Calculated properties

Calculations on Cs2VS3 [Cmcm, no. 63] with r2SCAN+rVV10 yield a μ_V of 1.00 μ_B.
Calculations on VPt8 [I4/mmm, no. 139] with r²SCAN yield a μ_V of 0.58 μ_B.
Calculations on Na3UF8 [I4/mmm, no. 139] with r2SCAN+U yield a μ_U of 0.86 μ_B.
Calculations on LaCu2F6 [C2/m] with r²SCAN yield a μ_Cu of 0.43 μ_B.
Calculations on Tl2CeBr5 [Pnma] with r2SCAN+U yield a μ_Ce of 1.00 μ_B.
Calculations on C8H12CoN2O4S [Pmc21] with r2SCAN+rVV10 yield a μ_Co of 2.55 μ_B.
With r²SCAN, we obtain for Ag2P3O9 [P63/mcm, no. 193] a μ_Ag of 0.29 μ_B.
With r²SCAN, we obtain for Ba3NpF10 [Cmcm, no. 63] a μ_Np of 2.58 μ_B.
Calculations on FeSb2O6 [P42/mnm] with r²SCAN yield a μ_Fe of 3.54 μ_B.
With r²SCAN, we obtain for Ti6Al2C [Fm-3m] a μ_Ti of 0.21 μ_B.
Calculations on Ag2Zn2F7 [Fd-3m, no. 227] with r²SCAN yield a μ_Ag of 0.33 μ_B.
With r²SCAN, we obtain for LaFe2Ge2 [I4/mmm, no. 139] a μ_Fe of 2.86 μ_B and a μ_Ge of -0.06 μ_B.
With r²SCAN, we obtain for CuAu-type NiPt a μ_Ni of 0.97 μ_B and a μ_Pt of 0.40 μ_B. Experimentally, Ni0.5Pt0.5 (alloy, Fm-3m) has an ordered moment of 0.28 μB (for Ni, magnetic diffuse neutron scattering) and an ordered moment of 0.17 μB (for Pt, magnetic diffuse neutron scattering).
Calculations on calcite-type vanadium(III) borate with r2SCAN+U yield a μ_V of 1.61 μ_B.